Task: estimate the HSE03 result for Co2Ge2Zr [I4/mmm] ((110) biaxial strain, ε = +1.6%).
Answer: calculated energy gap 0.0 eV

Q: What does PET-OMAD-S (machine-learned potential) give for Pt2SeS [Fmmm] (-2.25% uniaxial strain along [100]) (remark: without LO-TO splitting)?
A: The highest-frequency Γ mode without LO–TO splitting is 397 1/cm.

Task: estimate the PET-OMat-S (machine-learned potential) result for Mo7Al [Cmmm].
Answer: E_form 0.0 eV atom⁻¹

Task: estimate the DFT (PBEsol) result for C15 TaV2 [Fd-3m] (uniaxial strain ε = -2% along [110]).
Answer: lowest optical phonon frequency at Γ (imaginary shown as negative) 155.5 1/cm

Task: estimate the hybrid DFT (HSE06) result for ordered SrMgAuSi1.5Ge0.5 [C2].
Answer: electronic density of states near the Fermi level (within about 0.2 eV) 0.203 states/eV per atom

Q: What does r2SCAN+rVV10 give for ordered Hf0.5Ti0.5Fe2 [F-43m] (remark: doubtful)?
A: The magnetization M is 1.2 μ_B/atom.

Q: What does DFT (r2SCAN) give for RhCu5 [Cmmm] (+3.6% shear strain between [100] and [001])?
A: The electronic density of states near the Fermi level (within about 0.2 eV) is 0.437 states/eV per atom, the strain energy per atom is 4.290 meV/atom and the shear stress τ is 3.119 GPa.

Task: estimate the DFT (r2SCAN) result for AsBiGaIn [I2_12_12_1] (remark: metallic, and in good metals electrons carry most of the heat; the lattice part leaves out scattering by electrons, so may be too high).
Answer: lowest optical phonon frequency at Γ (imaginary shown as negative) 40.88 1/cm, isotropic average of the lattice thermal conductivity tensor at room temperature 5.154 W/mK and average lattice thermal conductivity of the isotopically pure crystal at room temperature 5.162 W/mK

Task: estimate the DFT (PBEsol) result for BeCdS4Zn2 [R3m].
Answer: me* 0.20 m0

Task: estimate the hybrid DFT (HSE06) result for AlN [P4_2/mnm] ((110) biaxial strain, ε = +2%).
Answer: calculated energy gap 4.9 eV
Measurements on unstrained AlN (hexagonal, P63mc) find a band gap of 6.28 eV (0 K).

Q: What does DFT (PBEsol) give for ordered Ta1.5Nb0.5W [P4/mmm] (remark: without LO-TO splitting)?
A: The highest-frequency Γ mode without LO–TO splitting is 212 1/cm.

Q: What does PET-OMat-S+D3(BJ) (machine-learned potential) give for FOSb [Pna2_1]?
A: The mean atomic volume is 17 Å3/atom.
In the lab, FOSb (Pnma) shows a volume of 16.62 Å³/atom (diffraction).

Task: estimate the v2-sregTM result for AlCa3O [Pm-3m].
Answer: electronic density of states near the Fermi level (within about 0.2 eV) 0.700 states/eV per atom

Task: estimate the DFT (PBEsol) result for ordered Hg0.4Zn0.6S [R3m] (uniaxial strain ε = +2% along [11-20]) (remark: without LO-TO splitting).
Answer: highest-frequency Γ mode without LO–TO splitting 332 1/cm

Q: What does GFN1-xTB (tight binding) give for GeSi3 [I-42d] (-3% uniaxial strain along [100]) (remark: without LO-TO splitting)?
A: The highest-frequency Γ mode without LO–TO splitting is 446 1/cm.
Measurements on Si0.75Ge0.25 (diamond-type random alloy, Fd-3m) find a highest zone-centre phonon of 502 cm⁻¹ (film, 300 K, Raman scattering).

Task: estimate the AM05 result for CaGeIn4Se8 [R3m].
Answer: electronic density of states near the Fermi level (within about 0.4 eV) 0.149 states/eV per atom

Task: estimate the PET-OMAD-S (machine-learned potential) result for Cs2Ag2Cd2Te3Se [C2].
Answer: bulk modulus K 23 GPa

Q: What does PET-OMat-S (machine-learned potential) give for ordered Hg0.5Cd0.5S0.75Se0.25 [P3m1]?
A: The mean atomic volume is 28 Å3/atom.

Q: What does DFT (PBEsol) give for HfNbPdTi [Cmm2]?
A: The mean atomic volume is 17 Å3/atom.

Task: estimate the PET-MAD-S 1.6 (machine-learned potential) result for ordered In0.25Al0.75P0.5Sb0.25As0.25 [Amm2].
Answer: polycrystalline P-wave velocity 5.326 km/s, polycrystalline transverse sound velocity 2.961 km/s and Debye temperature from elastic constants 338.5 K

Q: What does DFT (r2SCAN) give for PtRh2 [P-3m1]?
A: The mass density is 15.56 g/cc, the nearest-neighbor distance averaged over all atoms is 2.672 Å, the unit-cell parameter a is 2.721 Å, the c is 6.672 Å and the average distance from the Rh site to its 12 nearest neighbors is 2.713 Å.

Q: What does r2SCAN-L give for CuNb2OS5 [P1] (+4.5% [010] uniaxial strain, lateral dimensions fixed)?
A: The electronic density of states near the Fermi level (within about 0.2 eV) is 0.299 states/eV per atom.

Task: estimate the PET-OMat-S (machine-learned potential) result for Mo6W [R-3m].
Answer: mean atomic volume 16 Å3/atom

Q: What does DFT (PBEsol) give for BaSnSeTe [Pmm2]?
A: The E_form is -1.1 eV atom⁻¹.